With DFT-PBE, we obtain for the zirconium titanium silicide ZrTi3Si4 (space group Pmmm, No. 47) an atomic volume of 15.6 Å3/atom. Calculations on the (010) face of Ga3P2As (space group Imm2, No. 44) (11.7 Å film) with DFT-PBEsol yield an E_vac − E_VBM of 5.11 eV. With PBE+D3(BJ), we obtain for a nanosheet of zirconium tin sulfide ZrSnS4 (space group P2/m, No. 10) (2 layers) (remark: doubtful: the gap is so narrow that the bands may be inverted) an average electron effective mass of 0.37 m_e. Calculations on the (11-20) face of Ca2NCl (space group P-3m1, No. 164) (5.4 Å film) with HSE06@PBE yield a conduction band minimum below the vacuum level of 1.99 eV. With MACE-MPA-0 (machine-learned potential), we obtain for an As-on-P substitution (site 2 of 3) in a sheet of SiP (1 in 18) a substitutional energy of 0.02 eV. Calculations on the (100) surface of TiVO4 (space group Pmn21) (7.3 Å film) with DFT-PBE yield a surface energy per unit area of 1.20 J m-2. Calculations on the (11-20) face of tantalum niobium carbide TaNbC2 (space group R-3m, No. 166) (7.9 Å film) with DFT-PBEsol yield a work function Φ of 3.99 eV. Calculations on neutral antisite Ga on the Si sublattice in Ga2Li2SiGe (space group P-4m2, No. 115) (24-atom cell, from the pure elements) with MACE-MPA-0 (machine-learned potential) yield an E_f of -0.30 eV. With DFT-PBEsol, we obtain for the magnesium zinc cadmium oxide Mg2Zn3CdO6 (space group Cm, No. 8) an avg. distance from Zn to its 4 NNs of 1.991 Å and an avg. distance from Cd to its 4 NNs of 2.165 Å. With DFT (LDA), we obtain for the (100) face of lithium iron phosphide LiFeP (space group P4/nmm, No. 129) (5.5 Å film) (remark: doubtful) a N(E) within ~0.2 eV of E_F of 0.956 states/eV per atom. With DFT (LDA), we obtain for B3 AgBr an arithmetic mean of the Voigt and Reuss shear moduli of 3.63 GPa, a Hill-averaged Young's modulus of 10.59 GPa, an elastic stiffness constant C11 of 47.27 GPa, an elastic stiffness constant C12 of 43.86 GPa, an elastic stiffness constant C44 of 5.97 GPa and a ν_H of 0.461. Experimentally, AgBr (Fm-3m) has a shear modulus of 8.8 GPa and a Young's modulus of 24.7 GPa. Experimentally, AgBr (NaCl type, Fm-3m) has a Poisson's ratio of 0.397 (polycrystal, Voigt average from single-crystal elastic constants). With DFT-PBE, we obtain for intermetallic LiCuIn4 (space group I422, No. 97) a lattice parameter a of 6.721 Å, a c lattice constant of 5.609 Å, a density ρ of 6.944 g/cm^3, a mean nearest-neighbour (NN) spacing of 2.850 Å and a shortest nearest-neighbor distance of 2.804 Å. Calculations on a neutral As vacancy defect in In4PAsSb2 (space group R3m, No. 160) (32-atom cell) with DFT (LDA) (remark: doubtful) yield a N(E) within ~0.4 eV of E_F of 0.163 states/eV per atom. With DFT-PBEsol, we obtain for the (11-20) face of ZnSnSeTe (space group R3m, No. 160) (4.1 Å film) a surface energy per unit area of 0.12 J m-2. Calculations on Si-II with GFN1-xTB (tight binding) yield an atomic volume of 16.8 Å3/atom. When Si (Fd-3m) is measured, the volume is 20.02 Å³/atom (298 K, diffraction). With PBE+D3(BJ), we obtain for a nanosheet of 2H-TaS2 (space group P63/mmc, No. 194) (4 layers) a work function Φ of 5.93 eV. When TaS2 (P63/mmc) is measured, the work function is 5.6 eV.